- γ-GaSe, Ag-on-Ga substitution (AgGa) (site 1 of 2), substitution level 1/14: HISS computed largest energy gap near the Fermi level 1.145 eV, computed HOMO-LUMO gap 0.439 eV [measured: undoped GaSe (R3m): band gap 2.0 eV]
- Co2 Ge2 La2 N1 (C2/m, monoclinic), (010) facet, 9.8 Å thick: r²SCAN D(E) averaged from about 0.2 eV below to about 0.2 eV above EF 0.812 states/eV per atom
- Al7 Cd1 In6 Mg2 Sr4 (C2, monoclinic), near configuration: HSE D(E) averaged from about 0.4 eV below to about 0.4 eV above EF 0.233 states/eV per atom
- Hg2Zn2SeTe3 (P3m1): r²SCAN computed bandgap 0.0 eV
- NbCl3I (C2/m), Se substituting for Cl (2-fold site), 1 in 18: WC total magnetic moment per cell 1 μ_B, maximum spin magnetic moment on a single atom 0.459 μ_B
- Ti2Al5 (I4/mmm): DFT-LDA D(E) averaged from about 0.4 eV below to about 0.4 eV above EF 0.697 states/eV per atom
- Cu2 Lu1 Si2 (I4/mmm, tetragonal): HSEsol+SOC D(E) averaged from about 0.2 eV below to about 0.2 eV above EF 0.163 states/eV per atom
- Mo4 Ta3 (R-3m, rhombohedral), (10-11) facet, 11.4 Å thick: N12 (remark: doubtful: it includes the strain energy of another functional's geometry) surface formation energy 3.5 J/m2
- ordered CuInSe0.5S1.5 (C2, monoclinic): r2SCAN+D3(BJ) mean atomic volume 22 Å3/atom
- Co2 Fe1 Mn1 (P4/mmm, tetragonal): r2SCAN+rVV10 D(E) averaged from about 0.4 eV below to about 0.4 eV above EF 0.499 states/eV per atom, spin polarisation of the electronic states near the Fermi level 22.57 %, maximum spin magnetic moment on a single atom 3.166 μ_B
- In3 Pd2 Sc3 (P-62m, hexagonal), (10-10) facet, 6.4 Å thick: HISS computed bandgap 0.0 eV
- ordered In0.75Ga0.25P (R3m, rhombohedral), neutral P vacancy (VP) (site 3 of 8), 48-atom supercell: HSE (remark: doubtful) total magnetic moment per cell 1 μ_B